Calculated properties

Q: What does HSE06 give for a neutral Bi-on-Ca antisite in CaPd3Bi (space group Imma) (30-atom cell, from the pure elements) (remark: doubtful: it includes the strain energy of another functional's geometry)?
A: The formation energy is 1.6 eV.

Q: What does v2-sregTM give for a neutral nitrogen interstitial (N_{i}) in LaY4Se5 (space group R-3m, rhombohedral) (30-atom cell)?
A: The density of states within about 0.4 eV of the Fermi energy is 0.442 states/eV per atom.

Task: estimate the N12 result for a sheet of CaSn2S5 (space group Pmmn) (3 layers).
Answer: computed minimum direct energy gap 1.315 eV

Task: estimate the HSE06 result for the (100) face of Sn2Te5 (space group C2/m, monoclinic) (17.5 Å film).
Answer: E_vac − E_VBM 4.9 eV

Q: What does LDA give for an atomically thin sheet of ordered Sb2Se2.5S0.5?
A: The conduction-band effective mass is 0.14 m₀.

Task: estimate the BEEF-vdW result for the (100) face of ordered W0.75Mo0.25 (space group P4/nmm, tetragonal) (9.4 Å film).
Answer: density of states within about 0.2 eV of the Fermi energy 1.074 states/eV per atom

Q: What does rVV10 give for a neutral S vacancy (site 3 of 3) in In4Ga4S3Se5 (space group P3m1) (48-atom cell)?
A: The mean radial displacement of the defect's first coordination shell (positive outward) is 0.452 Å and the maximum host-atom displacement is 2.270 Å.

Q: What does PBEsol give for a tin-on-iron substitution (Sn_{Fe}) in Ba2FeTaO6 (space group Fm-3m, cubic) (1 in 4) (remark: not the ground state)?
A: The substitution energy is -1.3 eV.

Task: estimate the r2SCAN+rVV10 result for a tungsten-on-tin substitution (W_{Sn}) in RuSn2 (space group I4/mcm, tetragonal) (6.25% W).
Answer: density of states within about 0.4 eV of the Fermi energy 0.542 states/eV per atom

Q: What does WC give for the (10-10) surface of RuIr (space group P-3m1) (7.0 Å film)?
A: The density of states within about 0.2 eV of the Fermi energy is 1.223 states/eV per atom.

Task: estimate the DD-RSH-CAM result for a chromium-on-calcium substitution (Cr_{Ca}) in scheelite-type CaMoO4 (1 in 4).
Answer: computed maximum bandgap in the neighbourhood of the Fermi energy 5.061 eV, computed energy separation between the highest filled and lowest empty states 5.061 eV, total spin moment m_s of the cell 4 μ_B and maximum local spin moment 3.445 μ_B
In experiments on undoped CaMoO4 (tetragonal scheelite, I41/a), the band gap is 4.5 eV (single crystal, optical absorption).

Task: estimate the HSEsol result for the (11-20) surface of CoPdNi4 (space group P3m1) (3.8 Å film) (remark: doubtful: the run may have ended in a false, metastable or unconverged electronic or spin state).
Answer: vacuum work function 4.4 eV

Task: estimate the PET-MAD-S 1.6 (machine-learned potential) result for a neutral Au-on-Pd antisite (site 1 of 2) in Pd3Au (space group I4/mmm) (32-atom cell, Au-rich).
Answer: formation energy -0.1 eV

Q: What does r2SCAN+D3(BJ) give for a neutral O interstitial in VGa2O4 (space group Imma) (28-atom cell, from the pure elements)?
A: The formation energy is -0.8 eV.

Task: estimate the HSE06 result for Zn substituting for B in AgBO2 (space group C2/m) (1 in 8).
Answer: computed maximum bandgap in the neighbourhood of the Fermi energy 2.780 eV

Task: estimate the MACE-MPA-0 (machine-learned potential) result for HfRu6Zn (space group P-6m2, hexagonal).
Answer: volume per atom 15 Å³/atom

Task: estimate the rev-vdW-DF2 result for a neutral tin antisite on the silicon site (Sn_{Si}) (site 3 of 3) in SnGePbSi5 (space group Cm, monoclinic) (32-atom cell, from the pure elements) (remark: doubtful: it includes the strain energy of another functional's geometry).
Answer: formation energy 0.2 eV

Task: estimate the rVV10 result for a chromium-on-vanadium substitution (Cr_{V}) (next to 4 Se and 2 Te) in Mo2V2Se7Te (space group Cm, monoclinic) (1 in 4).
Answer: substitution energy 0.7 eV

Q: What does r²SCAN give for a bismuth-on-silicon substitution (Bi_{Si}) (5-fold site) in Ca2Pt7GaSi3 (space group I-4m2, tetragonal) (1 in 6)?
A: The density of states within about 0.4 eV of the Fermi energy is 0.311 states/eV per atom.

Q: What does HSE06 give for a neutral tantalum-site vacancy (V_{Ta}) (next to 3 N and 3 O) in SrTaNO2 (space group Pm, monoclinic) (30-atom cell, from the pure elements) (remark: doubtful: it includes the strain energy of another functional's geometry)?
A: The formation energy is 8.2 eV.

Task: estimate the r²SCAN result for a titanium-on-yttrium substitution (Ti_{Y}) (site 2 of 2) in YSi3 (space group I4/mmm, tetragonal) (12.5% Ti).
Answer: lattice constant a 7.178 Å, unit cell dimension c 10.71 Å, mean dopant–neighbour distance over the 12 closest atoms 2.974 Å and relative change in mean atomic volume -2.438 %

Q: What does optB86b-vdW give for the (001) face of Ba2Ca3Ag2 (space group C2/m, monoclinic) (8.8 Å film)?
A: The density of states within about 0.2 eV of the Fermi energy is 0.853 states/eV per atom.

Q: What does r²SCAN give for a neutral molybdenum antisite on the platinum site (Mo_{Pt}) in Mo6PtAl (space group P-4m2, tetragonal) (32-atom cell)?
A: The mean radial displacement of the defect's first coordination shell (positive outward) is -0.001 Å and the maximum host-atom displacement is 0.035 Å.

Task: estimate the PBEsol result for Fr2TlRhF6 (space group Fm-3m, cubic).
Answer: computed maximum bandgap in the neighbourhood of the Fermi energy 1.853 eV and computed energy separation between the highest filled and lowest empty states 1.853 eV